* Hf5P5O2 (space group C2/m, No. 12): SevenNet-0 (machine-learned potential) (remark: doubtful: it relaxed to a cell whose proportions differ from the given one's by over 8%) enthalpy of formation -1.65 eV per atom
* Ba2FeTaO6 (space group P4/mmm): DFT (LDA) B0 148 GPa
* Co9Rh2Ir (space group P-62m, No. 189), (0001) plane strained biaxially by +2.25%: DFT-PBEsol theoretical band gap 0.00 eV
* Ge2Si (space group Pmn21): DFT-HSE06 theoretical minimum direct band gap 1.139 eV
* SnMnBa2O6 (space group P-3m1, No. 164): DFT-PBE (remark: without LO-TO splitting) ω_max(Γ) 601 cm-1
* pyrite-type PtP2: DFT-r2SCAN theoretical band gap 1.32 eV
* YSc2Ga2N5 (space group R-3m): DFT-r2SCAN conduction-band effective mass 0.43 m0
* Se (space group P3121, No. 152), -2% [11-20] uniaxial strain: PBE+D3(BJ) directional harmonic mean hole mass ⟨1/mh*⟩⁻¹ 0.231 m0, E_strain 0.820 meV atom⁻¹, uniaxial stress σ (positive in tension) -0.524 GPa; vs experiment: unstrained Se (trigonal, P3121): hole mass 1.4 m_e (density-of-states)
* CrHfSb2 (space group P-3m1, No. 164): AM05 (remark: not the ground state) density of states within about 0.2 eV of the Fermi energy 0.625 states/eV per atom, average vF 3.480 10⁵ m/s, electron spin polarization in an energy window around EF 27.65 %, largest local spin magnetic moment μ_spin 2.675 μB
* Mg2GeO2Se2 (space group Cm, No. 8), -4.5% [010] uniaxial strain: PET-OMAD-S (machine-learned potential) V/N 19.1 Å3/atom
* ReMo3S8 (space group P-6m2, No. 187): DFT-PBE (remark: doubtful: it includes the strain energy of another functional's geometry) enthalpy of formation -0.74 eV per atom
* Fe4Cr (space group C2/m, No. 12), +3.6% [001] uniaxial strain: DFT-PBEsol (remark: doubtful) net spin moment 1.63 μ_B/atom
* SiGe11 (space group P3m1, No. 156), +1.5% [11-20] uniaxial strain: HSEsol (remark: doubtful: the step to a band edge, which was taken from another method's bands, may not hold here) theoretical band gap 0.00 eV
* AlGaNAs (space group P3m1, No. 156), in the GaAlNP lattice: DFT-PBE (remark: doubtful: differences from other cells or methods may come from unequal k-meshes, smearings or other settings) lowest Γ-point phonon frequency excluding acoustic modes (imaginary reported as negative) 78.36 cm-1
* YAlN2 (space group I41/amd): DFT-r2SCAN lowest Γ-point phonon frequency excluding acoustic modes (imaginary reported as negative) -314.4 cm-1
* AlGa2As3 (space group P3m1, No. 156), +2.4% biaxial strain parallel to (0001), zero out-of-plane strain: DFT-PBEsol mean nearest-neighbour (NN) spacing 2.484 Å, shortest Ga nearest-neighbour distance 2.481 Å, first-shell Ga bond distance (max.) 2.512 Å
* SrSbP (space group P4/nmm), +2.4% biaxial strain in the (001) plane: PBE+D3 E_strain 11.83 meV atom⁻¹, half-trace of the in-plane stress tensor (compression negative) 2.504 GPa
* Bi4Ni3 (space group C2/m, No. 12), (001) plane strained biaxially by +1%: DFT-PBE V/N 21.7 Å3/atom
* Sn2Hf2S5Se3 (space group Pm, No. 6): HSEsol theoretical band gap 0.37 eV
* Ga2YLaO6 (space group P4/mmm, No. 123): DFT-PBEsol theoretical minimum direct band gap 3.494 eV
* Sr6CN2Se (space group P4/mmm, No. 123): PET-OMAD-S (machine-learned potential) enthalpy of formation -0.42 eV per atom
* Mg2AsBr (space group R-3m, No. 166): MACE-MPA-0 (machine-learned potential) B0 42 GPa
* FePtNi4 (space group P3m1), -0.5% biaxial strain in the (0001) plane: PET-OMat-S (machine-learned potential) E_strain 0.744 meV atom⁻¹, half-trace of the in-plane stress tensor (compression negative) -2.000 GPa
* W4S5Te3 (space group Pm, No. 6), under 2 GPa: PBE+D3(BJ) first-shell W bond distance (max.) 2.712 Å, ΔV/V0 -3.412 %
* BiCuNF (space group R3m, No. 160), in the CuBiNH lattice: DFT (LDA) theoretical band gap 0.00 eV
* TaLaCd2N4 (space group I-4m2, No. 119): TPSS density of states within about 0.2 eV of the Fermi energy 0.066 states/eV per atom
* Ba2SnTiO6 (space group P4/mmm), -0.5% biaxial strain in the (110) plane: DFT-PBEsol E_strain 0.841 meV atom⁻¹, half-trace of the in-plane stress tensor (compression negative) -1.757 GPa
* BiLiCl4 (space group C2/m, No. 12): optB88-vdW (remark: without LO-TO splitting) ω_max(Γ) 296 cm-1
* cubic perovskite ZrBaO3, (110) plane strained biaxially by +0.8%: PW91 V/N 15.3 Å3/atom; vs experiment: unstrained ZrBaO3 (Pm-3m): volume 14.73 Å³/atom (diffraction)
* K2P4S7 (space group C2/c, No. 15): DFT-r2SCAN theoretical minimum direct band gap 1.848 eV
* MnNbN (space group I41md, No. 109): PET-OMat-S (machine-learned potential) (remark: doubtful: it relaxed to a cell whose proportions differ from the given one's by over 8%) Hill shear modulus 60.32 GPa, Hill Young's modulus EH 155.4 GPa, Poisson's ratio (Hill) 0.288, polycrystalline longitudinal sound velocity 5.336 km s⁻¹, vt (polycrystal) 2.910 km s⁻¹, elastic Debye temperature θD 415.5 K
* α-W2C (space group P-3m1), +1.6% biaxial strain in the (0001) plane: DFT-r2SCAN density of states within about 0.2 eV of the Fermi energy 0.438 states/eV per atom, average vF 7.198 10⁵ m/s, E_strain 8.921 meV atom⁻¹, half-trace of the in-plane stress tensor (compression negative) 7.162 GPa